Computed values

PBEsol+D3(BJ) run on Cu2PbTe3 (space group Imm2) finished: D(E) averaged from about 0.2 eV below to about 0.2 eV above E_F = 0.576 states/eV per atom
PET-MAD-S 1.6 (machine-learned potential) run on VW2N3 (space group R32) (remark: without LO-TO splitting) finished: highest phonon wavenumber at q = 0 (without LO–TO splitting) = 555 cm⁻¹
PBEsol run on beta-SbO2 (space group C2/c) finished: ΔH_f = -1.41 eV atom⁻¹; vs experimental value: SbO2 (Pna21): formation enthalpy = -453.6 kJ/mol (298 K, Kubaschewski thermochemical tables)
HSEsol run on CrHfAs2 (space group P-3m1), +1% biaxial strain in the (0001) plane finished: net magnetization = 0.00 μ_B/atom
HSE06 run on PdCuBiO (space group P4/nmm) finished: mean atomic volume = 18.8 Å^3/atom
BEEF-vdW run on ZrIrCoAl (space group F-43m), +2.4% biaxial strain in the (001) plane (remark: without LO-TO splitting) finished: highest phonon wavenumber at q = 0 (without LO–TO splitting) = 292 cm⁻¹
SevenNet-l3i5+D3(BJ) (machine-learned potential) run on Mg3CdO2S2 (space group C2) finished: lowest zone-center optical phonon frequency (negative if imaginary) = 88.96 cm⁻¹
HSE06 run on W2Al (space group I4/mmm) (remark: doubtful: the average over energy may be far from the value at the Fermi level itself, and can even change the other way) finished: D(E) averaged from about 0.4 eV below to about 0.4 eV above E_F = 0.507 states/eV per atom